First-principles data

3R-cuprous chromite / r2SCAN+U / bulk modulus: 170 GPa [expt.: bulk modulus = 156.7 GPa (powder, high-pressure X-ray diffraction)]
Ni4TiH (P4/mmm, no. 123) / r²SCAN / bulk modulus: 213 GPa
La4Sc3AlO12 (P21/c) / HSE06 / theoretical Eg: 5.91 eV
AgCl (P63/mmc) / r²SCAN / formation energy: -0.64 eV atom⁻¹ [expt.: AgCl (Fm-3m): formation enthalpy = -127.1 kJ/mol (298 K)]
Al2AgLiTe4 (Pc, no. 7) / at 0 K, r2SCAN / max. clamped EO coefficient rij: 3.12 pm/V / maximum ratio of clamped n³r to the dielectric constant in the field direction: 6.05 pm/V / constant-strain EO figure of merit n³r in the most favorable direction: 51.8 pm/V
BeBaK2I4Br2 (Cmc21, no. 36) / r²SCAN / bulk modulus: 13 GPa
Al2Zn10La (Fmmm, no. 69) / r²SCAN / phonon-limited resistivity at 300 K along the most conductive direction (r2SCAN, with any spin-orbit correction): 16.21 uOhm cm
Al5La3O12 garnet, temperature: 300 / Boltzmann equation in PET-MAD, on a structure that the potential relaxed and DFT didn't / κC/(κP + κC) at 300 K (phonon BTE, ML potential): 11.88 % / four-phonon scattering rate normalized to the total rate for heat-carrying phonons at 300 K (BTE with MLP force constants): 2.1 % / phonon mean free path at which the normalized cumulative κL reaches 0.5 (BTE with an MLFF, T = 300 K): 201.6 nm / 300 K lattice thermal conductivity (LTC) along a from the Peierls–Boltzmann equation using a machine-learned potential: 7.91 W/m-K / lattice thermal conductivity along the b axis at 300 K from the Boltzmann transport equation with a machine-learning potential: 7.91 W/m-K / κL along c at 300 K (MLIP-BTE): 7.91 W/m-K
strontium aluminate (C2, no. 5) / HSE06 / theoretical smallest direct band-gap energy Eg,dir: 6.05 eV [expt.: SrAl2O4 (P21): band gap = 6.5 eV]
BeSnTe2 (P3m1) / HSE06 / theoretical smallest direct band-gap energy Eg,dir: 1.45 eV
MoHf4N2 (I4/mmm, no. 139) / r²SCAN / formation energy: -1.16 eV atom⁻¹
GaCsTe2 (C2/c, no. 15) / vdW-DF-cx / formation energy: -0.73 eV atom⁻¹
Ta2ScS6 (P-31m, no. 162) / r2SCAN+rVV10 / formation energy: -1.41 eV atom⁻¹
CaIrSi3 (I4mm) / r²SCAN / orientationally averaged coefficient of linear thermal expansion αL at 300 K from fully quasiharmonic r²SCAN calculations: 10.8 ×10⁻⁶ K⁻¹ / r²SCAN fraction of the positive part of CTE(300 K) compensated by modes with γi < 0: 0.00 %
AuAgK (Cmcm, no. 63) / r2SCAN+rVV10 / density: 7.57 g/cc / energy of cohesion: 2.76 eV atom⁻¹ / DOS at the Fermi level: 0.292 per eV per atom
Cu4BaTe2(061) (Cmmm, no. 65) / PBEsol / E_surf: 0.49 J/m²
YSb3Te7Se2 (C2221, no. 20) / an independent-particle absorption spectrum (r2SCAN, shifted to HSE06's gap) / independent-particle birefringence Δn in the long-wavelength limit: 0.513 / spread in the absorption edge across light polarizations: 0.04 eV / static refractive index in the independent-particle approximation: 4.30 / independent-particle electronic dielectric constant: 18.48 / theoretical maximum solar cell efficiency for a film 50 nm thick: 24.4 % / theoretical absorption onset relative to the band gap: 0.19 eV
Ni3CuO4 (I4/mcm, no. 140) / r2SCAN+U+rVV10 / bulk modulus: 209 GPa
AlCuGeSiN4 (Pc, no. 7) / r2SCAN+rVV10 / shear modulus: 117 GPa / Young's modulus of elasticity: 297 GPa
ScTi13N16 (P4/mmm) / r²SCAN / 633 nm reflectivity contrast between light polarizations: 1 points / avg. imaginary dielectric constant from band-to-band transitions (800–2500 nm): 4.3 / ⟨σ_abs⟩/V over the 700–1350 nm band for a small sphere in H₂O: 16.5 μm² per μm³ / ⟨σ_abs⟩/V over the 400–700 nm band for a small sphere in H₂O: 16.1 μm² per μm³
BaGe2TeSe4 (I4122, no. 98) / r2SCAN+rVV10 / V/N: 30.8 Å³/atom
CaSnC2O6 (R-3, no. 148) / HSE06, of the electrons alone, at long wavelengths / linear birefringence: 0.237 / refr. index: 1.789
γ-tantalum oxynitride / r2SCAN, quasi-harmonic to first order / mean linear thermal expansion coefficient at 300 K from r2SCAN: 1.9 ×10⁻⁶ K⁻¹ / average linear thermal expansion coefficient from 300 to 1000 K calculated with r2SCAN: 2.9 ×10⁻⁶ K⁻¹ / r2SCAN Grüneisen parameter γ at 300 K: 0.60 / (∂P/∂T)_V at 300 K (r2SCAN): 1.37 MPa/K
BeMgSe2 (I-42d, no. 122) / r2SCAN+rVV10 / density: 3.76 g/cc / formation energy with respect to competing phases: 53 meV/atom / energy of cohesion: 3.93 eV atom⁻¹